Simulation summary

| Compound | Space group | Case | Functional | Atomic volume [A^3/atom] | measured |
|---|---|---|---|---|---|
| rhombohedral bismuth triselenide | - | (0001) in-plane biaxial strain of -0.8% | PBE+D3(BJ) | 28 | unstrained Bi2Se3 (R-3m): volume 28.38 Å³/atom (diffraction) |
| KScHf2O6 | P4/mmm | - | PBEsol | 13 | - |
| wurtzite InAs | P63mc | - | r2SCAN+D3(BJ)-ATM | 28 | InAs (F-43m): volume 27.79 Å³/atom (diffraction) |
| ThNiSn | F-43m | - | r2SCAN | 24 | volume 23.35 Å³/atom (diffraction) |